First-principles data

HSE06@PBE predicts that MoSSe (space group P6̄m2, #187) (at 1 gigapascals) has a computed bandgap of 1.1 eV. Experiment gives MoSSe (Janus 1H monolayer, P3m1) an optical gap of 1.75 eV (monolayer, 77 K, photoluminescence). HSEsol predicts that SbGaN₂ (space group P3m1, #156) has a computed bandgap of 0.3 eV. r2SCAN predicts that the scandium indium aluminum nitride Sc₂In₃Al₂N₇ (space group R3m, #160) ([0001] axis strained uniaxially by +1%) has a computed bandgap of 2.1 eV. r2SCAN gives the magnesium lead fluoride MgPbF₆ (space group P4/mmm, #123) (at 1.5 gigapascals) a computed bandgap of 0.0 eV.